compound & space group & case & method & remark & result & lab value \\
\hline
Ti$_{2}$PSe$_{2}$ & P$\bar{3}$m1, no. 164 & - & r2SCAN meta-GGA & - & magnetization M 0.00 μB/atom & - \\
Li$_{2}$Sr$_{3}$Sc$_{2}$O$_{5}$Te$_{2}$ & I4/mmm, no. 139 & - & HSE06 hybrid DFT & - & calculated energy gap 3.21 eV & - \\
La$_{4}$Rh$_{3}$ & I$\bar{4}$3d, no. 220 & - & r2SCAN meta-GGA & - & mean atomic volume 25.9 Å³/atom & volume 25.70 Å³/atom (diffraction) \\
HfNi$_{4}$Cu & P6$_{3}$mc, no. 186 & - & r2SCAN meta-GGA & - & mean atomic volume 12.2 Å³/atom & - \\
PbBi$_{5}$O$_{7}$(NO$_{3}$)$_{4}$F & P1, no. 1 & nonmagnetic calculation & optB86b-vdW & - & density 6.95 g/cm^3 & - \\
Pb$_{2}$O$_{3}$ & P2$_{1}$/c, no. 14 & (100) facet, slab: large & the study of adsorption in HSE06+D4 (starting from r2SCAN's structures) & - & E$_{ads}$ of OH (HSE06+D4) 1.75 eV & - \\
CoIr6Al & P4/mmm & (112) surface & r2SCAN meta-GGA & on (112), O next to Al, H to Ir & r2SCAN activation energy for H$_{2}$O dissociation from the gas phase 0.05 eV; dissociation barrier of adsorbed H$_{2}$O (r2SCAN) 0.58 eV; H$_{2}$O dissociation TS energy (r2SCAN) 0.05 eV & - \\
InAl$_{2}$P$_{3}$ & Cmc2$_{1}$, no. 36 & - & r2SCAN meta-GGA & - & density 3.28 g/cm^3; decomposition energy (negative if stable) 3 meV atom⁻¹; cohesive energy E$_{c}$ 3.91 eV/atom & - \\
Cu6PtO8 & Immm & (011) surface, slab: large & r2SCAN meta-GGA & - & energy of adsorption of H$_{2}$O (r²SCAN meta-GGA) -1.38 eV; energy of adsorption of NH$_{3}$ (r²SCAN meta-GGA) -2.03 eV; r2SCAN adsorption energy difference (H$_{2}$O minus NH$_{3}$) 0.66 eV & - \\
C17H23 & P-3 & (0001) surface & r2SCAN+rVV10 & - & VBM depth below vacuum 3.56 eV & - \\
CdSe$_{2}$ & Pbca, no. 61 & interstitial H & r2SCAN+rVV10, against HSE06's band edges & - & depth of the deepest CTL from the closest band edge 0.36 eV; position of the defect's donor level below E$_{CBM}$ 0.95 eV; acceptor ionisation energy (E$_{A}$ − E$_{V}$) 0.36 eV; defect formation energy of interstitial hydrogen in the +1 charge state for E$_{F}$ at the top of the valence band 1.15 eV & - \\
BiPaO$_{4}$ & I4$_{1}$/amd, no. 141 & (112) facet & r2SCAN meta-GGA & - & VBM depth below vacuum 6.19 eV & - \\
Bi$_{15}$MoAs$_{8}$S$_{12}$ & P3m1, no. 156 & - & r2SCAN+rVV10 & - & G 28 GPa; elastic modulus 70 GPa & - \\
Tl$_{2}$ThTe$_{3}$ & P6$_{3}$/mcm, no. 193 & (0001) facet & r2SCAN+rVV10 & - & surface energy σ 0.29 J m-2 & - \\
KRh$_{2}$P$_{2}$ & I4/mmm, no. 139 & - & r2SCAN meta-GGA & - & G 37.2 GPa; elastic modulus 92.6 GPa & - \\
Li$_{3}$Ag$_{9}$Te$_{2}$ & P2$_{1}$/m, no. 11 & (001) facet & r2SCAN meta-GGA & - & surface energy σ 0.53 J m-2 & - \\